Crystal & Space group & Case & Functional & Volume [Å³ per atom] & lab value \\
\hline
BeAt$_2$ & C2/c, no. 15 & - & r2SCAN+D3(BJ) & 37.3 & - \\
Zn6PbS6Se & R3m & - & r2SCAN+rVV10 & 21.4 & - \\
niobium nitride (NbN) & Fm$\bar{3}$m, no. 225 & - & r²SCAN & 10.7 & volume = 10.50 Å³/atom (diffraction) \\
HfNbC & R3m, no. 160 & - & optB88-vdW & 15.3 & - \\
InGaPSb & Pmm2, no. 25 & +3% uniaxial strain along [100] & PBEsol+D3(BJ) & 26.2 & - \\
Rb$_2$NaGaI$_4$ & P2/m, no. 10 & at 2 GPa & r2SCAN+SOC & 38.0 & - \\
Mg$_3$ZnO$_4$ & Pm, no. 6 & - & HSE & 11.9 & - \\
InGa2AlP4 & Pmm2 & - & vdW-DF3-opt2 & 21.8 & - \\